First-principles data

DFT (r2SCAN) run on Be2ZnHgS4 (P-42m), +0.5% biaxial strain in the (001) plane (remark: without LO-TO splitting) finished: highest zone-center phonon frequency = 532 cm⁻¹
r2SCAN+rVV10 run on rhombohedral graphite (carbon) (remark: without LO-TO splitting) finished: highest zone-center phonon frequency = 1594 cm⁻¹ [experiment: C (diamond, Fd-3m): highest zone-centre phonon = 1332 cm⁻¹ (single crystal, Raman)]
hybrid DFT (HSE06) run on Hf3Ru (Immm) (remark: without LO-TO splitting) finished: highest zone-center phonon frequency = 196 cm⁻¹
DFT-PBEsol run on cubic perovskite potassium tantalate, sheared by +2.4% between the [110] and [001] axes (remark: without LO-TO splitting) finished: highest zone-center phonon frequency = 539 cm⁻¹ [experiment: unstrained KTaO3 (cubic perovskite, Pm-3m): highest zone-centre phonon = 838 cm⁻¹ (232 K, infrared reflectance)]
PET-OMat-S (machine-learned potential) run on Ga2B2N2SbAs (Cm) (remark: without LO-TO splitting) finished: highest zone-center phonon frequency = 828 cm⁻¹
DFT (r2SCAN) run on ThCr2Si2-type SrCo2Si2 (I4/mmm) (remark: without LO-TO splitting) finished: highest zone-center phonon frequency = 401 cm⁻¹
DFT-PBEsol run on Ag2HgO4 (I41/a) (remark: without LO-TO splitting) finished: highest zone-center phonon frequency = 606 cm⁻¹
DFT (LDA) run on antimony pentasulfide (Sb2S5) (C2/c) (remark: without LO-TO splitting) finished: highest zone-center phonon frequency = 328 cm⁻¹
MEAM (force field) run on CrMn2Ni (Fm-3m) (remark: without LO-TO splitting) finished: highest zone-center phonon frequency = 271 cm⁻¹
DFT-PBEsol run on NaFeS3 (R-3), -1% biaxial strain in the (0001) plane (remark: without LO-TO splitting) finished: highest zone-center phonon frequency = 446 cm⁻¹
hybrid DFT (HSE06) run on TaRh (Cmcm) (remark: without LO-TO splitting) finished: highest zone-center phonon frequency = 218 cm⁻¹
PET-OMat-S+D3(BJ) (machine-learned potential) run on Cd7Se5Te2 (R3m) (remark: without LO-TO splitting) finished: highest zone-center phonon frequency = 193 cm⁻¹
hybrid DFT (HSE06) run on Mg2Hg2S3Se (R3m) (remark: without LO-TO splitting) finished: highest zone-center phonon frequency = 365 cm⁻¹
PET-MAD-S 1.6 (machine-learned potential) run on AgHg2InSe4 (I-42m) (remark: without LO-TO splitting) finished: highest zone-center phonon frequency = 197 cm⁻¹
DFT (r2SCAN) run on CsHBrI (Pm) (remark: without LO-TO splitting) finished: highest zone-center phonon frequency = 1066 cm⁻¹
DFT (r2SCAN) run on ZrIn2Ga (I4/mmm), pressure: 1.5 GPa (remark: without LO-TO splitting) finished: highest zone-center phonon frequency = 196 cm⁻¹
DFT (r2SCAN) run on Ca2NI (P6_3/mmc), +3% biaxial (10-10) strain at constant perpendicular cell length (remark: without LO-TO splitting) finished: highest zone-center phonon frequency = 449 cm⁻¹
DFT (r2SCAN) run on Ba2Rh (Fm-3m), on the lattice of Sr2Rh (remark: without LO-TO splitting) finished: highest zone-center phonon frequency = 90 cm⁻¹
SevenNet-l3i5 (machine-learned potential) run on Nb5Mo3 (P4/mmm) (remark: without LO-TO splitting) finished: highest zone-center phonon frequency = 191 cm⁻¹
SevenNet-0 (machine-learned potential) run on Cd4Hg2S3TeSe2 (Cm), -2.4% biaxial strain parallel to (001) (remark: without LO-TO splitting) finished: highest zone-center phonon frequency = 270 cm⁻¹
DFT (r2SCAN) run on Ca2PbSb2 (Immm) (remark: without LO-TO splitting) finished: highest zone-center phonon frequency = 186 cm⁻¹
MACE-MPA-0 (machine-learned potential) run on B3AlP3As (Amm2), pressure: 1.5 GPa (remark: without LO-TO splitting) finished: highest zone-center phonon frequency = 543 cm⁻¹
SevenNet-0 (machine-learned potential) run on PbCd2ZnSe4 (Pm), +2.4% biaxial strain parallel to (001) (remark: without LO-TO splitting) finished: highest zone-center phonon frequency = 178 cm⁻¹
DFT (r2SCAN) run on In3Al2AsSb4 (R3m), +1% biaxial strain in the (10-10) plane (remark: without LO-TO splitting) finished: highest zone-center phonon frequency = 345 cm⁻¹
DFT (r2SCAN) run on Cd2ZnF6 (P-3m1) (remark: without LO-TO splitting) finished: highest zone-center phonon frequency = 502 cm⁻¹
PET-OMat-S (machine-learned potential) run on NaAg2Cl3 (I4/mmm) (remark: without LO-TO splitting) finished: highest zone-center phonon frequency = 171 cm⁻¹
optPBE-vdW run on SrAu2Zn (R-3m) (remark: without LO-TO splitting) finished: highest zone-center phonon frequency = 141 cm⁻¹
DFT-PBEsol run on RbMgBiBr6 (P312), with the lattice vectors of CsMgBiBr6 (remark: without LO-TO splitting) finished: highest zone-center phonon frequency = 235 cm⁻¹
DFT-PBEsol run on ZrWGeSi3 (P4mm) (remark: without LO-TO splitting) finished: highest zone-center phonon frequency = 353 cm⁻¹
PET-OMat-S (machine-learned potential) run on CeSH (P63/mmc) (remark: without LO-TO splitting) finished: highest zone-center phonon frequency = 1082 cm⁻¹
hybrid DFT (HSE06) run on barium disilicide (BaSi2) (P6/mmm) (remark: without LO-TO splitting) finished: highest zone-center phonon frequency = 448 cm⁻¹ [experiment: BaSi2 (orthorhombic, Pnma): highest zone-centre phonon = 486 cm⁻¹ (film, Raman microscopy)]
PET-OMat-S (machine-learned potential) run on InAl2B2As5 (R3m), +3.38% shear strain between [11-20] and [0001] (remark: without LO-TO splitting) finished: highest zone-center phonon frequency = 613 cm⁻¹